Simulation summary

| formula | space group | system | theory | remark | result | expt. |
|---|---|---|---|---|---|---|
| AuAg3In | Cm | - | DFT-PBEsol | - | volume 17.9 Å³ per atom | - |
| LiNaNbO6Ta | C2, no. 5 | - | MACE-MPA-0 (machine-learned potential) | doubtful: the cell and its end members may not have kept one structure | energy of mixing from Li2TaNbO6 and Na2TaNbO6 in the C2 structure 1.243 meV/atom | - |
| O6Si2Ti | C2, no. 5 | - | PET-OMat-S (machine-learned potential) | - | volume 15.4 Å³ per atom | - |
| β-gallium monoselenide | - | 2D form, 2 ML | PBE0@PBE | - | electron affinity 3.28 eV | GaSe (phase not stated): electron affinity 3.35 eV |
| rock-salt hafnium(IV) carbide | Fm-3m, no. 225 | neutral V_C, supercell of 32 atoms, under hafnium-rich conditions | PET-OMat-S (machine-learned potential) | - | formation energy -0.76 eV | - |
| MnNb | - | (010)-oriented film, parent-cubic {110} orientation, thickness of about 11 Å, with replacement of the outermost manganese by titanium | DFT-PBEsol | - | mean distance to the nearest neighbour 2.560 Å; height between the outermost atoms 9.121 Å; distance from a replaced site to the nearest atom of the rest of the film 2.563 Å | - |
| TiSnS4 | - | (110) film, about 8 Å thick (on the ordered crystal's own axes) | DFT-PBEsol | - | calculated smallest direct gap 0.595 eV | - |
| thortveitite-type indium pyrosilicate | - | - | DFT-PBEsol | - | volume 12.1 Å³ per atom | volume 11.89 Å³/atom (300 K, diffraction) |
| SrHfTe6 | Amm2 | sheet, 1 layer | DFT (LDA) | doubtful: it includes the strain energy of another functional's geometry | formation energy -0.61 eV per atom | - |
| zinc-blende beryllium selenide | - | - | HSEsol | - | calculated widest gap near the Fermi level 3.459 eV; calculated gap between filled and empty levels 3.459 eV | band gap 4.2 eV |
| AsCl5Mg4 | P-62m, no. 189 | - | DFT (LDA) | - | shear modulus (Hill average) 9.51 GPa; Young's modulus (Hill average) 26.51 GPa; elastic constant C11 54.63 GPa; elastic constant C12 50.60 GPa; elastic constant C13 14.44 GPa; elastic constant C33 110.8 GPa | - |
| CoMn2NiP2 | P2_1/m, no. 11 | Fe_Mn (site 1 of 2), dopant: Fe, 12.5% | DFT-PBEsol | - | lattice constant a 5.758 Å; lattice constant b 3.418 Å; lattice constant c 6.598 Å; mean distance from the doped site to its 13 nearest neighbours 2.591 Å; change in volume per atom -0.431 % | - |
| GeSiO4 | P21 | (100) surface, 13.2 Å film | PBE+D3(BJ) | - | electron affinity 5.79 eV | - |
| 4H-stannic sulfide | P6_3mc, no. 186 | - | HSE06@PBE | - | calculated band gap 1.91 eV | band gap 2.22 eV (4-layer polytype, optical absorption) |
| In2GaAl3P3As3 | Cm | (010) surface, 12.1 Å film | PBEsol+D3(BJ) | doubtful: it includes the strain energy of another functional's geometry | surface energy 1.03 J/m² | - |
| yttrium orthoniobate | P2/c, no. 13 | neutral F_i, simulation box of 24 atoms | DFT-PBE | doubtful: the moment doesn't fit the electron count, so bands are partly filled on this k-mesh | net spin moment of the cell 0.819 μB; largest spin moment on one atom 0.145 μB | - |
| cobaltosic oxide | I4_1/amd, no. 141 | Ni_Co (6-fold site), 1/12 substitution | SCAN | doubtful: a reported test of magnetic order or of stability may not show what is said of it | net spin moment of the cell 11 μB | - |
| Al4CuRu | R-3m, no. 166 | - | SevenNet-l3i5 (machine-learned potential) | - | shear modulus (Hill average) 22.29 GPa; Young's modulus (Hill average) 61.93 GPa; elastic constant C11 121.6 GPa; elastic constant C12 76.02 GPa; elastic constant C13 74.83 GPa; elastic constant C33 145.3 GPa | - |
| B2 HgLi | - | Au_Hg, 1/16 substitution | DFT-PBEsol | doubtful | substitution energy -0.20 eV | - |
| kesterite copper nickel tin selenide | - | Bi_Sn, 1/4 substitution | DFT-PBEsol | - | density of states within about 0.4 eV of the Fermi level 0.611 states/eV per atom | - |
| As3Ga2In2P | R3m, no. 160 | neutral H_i, 32-atom supercell, referenced to the pure elements | DFT-PBEsol | - | formation energy 1.36 eV | - |
| ZrSiC2 | R3m | - | SCAN | doubtful: it includes the strain energy of another functional's geometry | formation energy -0.08 eV per atom | - |
| AlN2Ti6Tl | Fm-3m, no. 225 | neutral V_Al, 40-atom supercell, referenced to the pure elements | PET-OMat-S (machine-learned potential) | - | formation energy 2.85 eV | - |
| TiPdGe | P31m | - | DFT-PBEsol | - | lattice constant a 6.553 Å; lattice constant c 3.688 Å | - |
| ZnGaAlO4 | Imma | - | DFT (r2SCAN) | - | calculated widest gap near the Fermi level 3.893 eV; calculated gap between filled and empty levels 3.893 eV | - |
| (110)-oriented sodium hydride surface | Fm-3m, no. 225 | thickness t = 3.4 Å | revPBE+D3 | - | calculated band gap 2.72 eV | - |
| (010)-oriented TiW surface | Cmmm, no. 65 | thickness t = 13.7 Å | DFT-PBE | - | surface energy 2.44 J/m² | - |
| Hf3O8Zr | P1, no. 1 | - | MACE-MPA-0 (machine-learned potential) | - | bulk modulus 201 GPa | - |
| Ge2Si | P3m1, no. 156 | neutral V_Ge (next to 1 Ge and 3 Si), simulation box of 24 atoms | DFT (r2SCAN) | - | mean outward shift of the defect site's first shell of neighbours -0.612 Å | - |
| Si4TiV | F222, no. 22 | - | PET-OMat-S (machine-learned potential) | - | volume 13.5 Å³ per atom | - |
| (11-20)-oriented CdMgTe2 surface | R3m, no. 160 | thickness t = 9.3 Å | DFT-PBE | - | surface energy 0.25 J/m² | - |
| (100)-oriented PdPtSi2 surface | Pmn2_1, no. 31 | thickness t = 5.3 Å | DFT-PBE | - | density of states within about 0.2 eV of the Fermi level 0.393 states/eV per atom | - |